Computed values

## Sr2HfSnTe6 (space group P-3m1), at 3 GPa
DFT-PBE results
volume: 31.3 A^3/atom

## Ga6PAs5 (space group Cm)
GFN1-xTB (tight binding) results
volume: 23.8 A^3/atom

## Ca$_2$PF (space group P$\bar{3}$m1)
PET-MAD-S 1.6 (machine-learned potential) results
volume: 22.5 A^3/atom

## zinc-blende boron nitride
PET-OMAD-S+D3(BJ) (machine-learned potential) results
volume: 5.8 A^3/atom
experimental value: volume 5.91 Å³/atom (diffraction)

## LaSnAlTiO6 (space group F-43m), -1.2% uniaxial strain along [001]
PET-OMAD-S (machine-learned potential) results
volume: 11.3 A^3/atom

## CsCl-type AgLi, +2% uniaxial strain along [110]
r2SCAN+D4 results
volume: 15.4 A^3/atom
experimental value: unstrained AgLi (Pm-3m): volume 15.90 Å³/atom (diffraction)

## scandium aluminate (ScAlO$_3$) (space group R3c)
AM05 results
volume: 9.8 A^3/atom
experimental value: ScAlO3 (Pnma): volume 9.30 Å³/atom (283 K, diffraction)

## SnWO5 (space group I4mm)
PET-OMat-S (machine-learned potential) results
volume: 19.3 A^3/atom

## AlInScN$_3$ (space group P3m1), P3m1 order with 25% unlike pairs
PET-OMAD-S (machine-learned potential) results
volume: 10.7 A^3/atom

## NiPtCoFe$_3$ (space group P4mm)
DFT-PBEsol results
volume: 11.8 A^3/atom

## InBaNaP$_2$ (space group P$\bar{4}$m2)
DFT-PBEsol results
volume: 33.3 A^3/atom

## AlIn$_5$P$_2$As$_4$ (space group Pm)
PET-MAD-S 1.6 (machine-learned potential) results
volume: 26.5 A^3/atom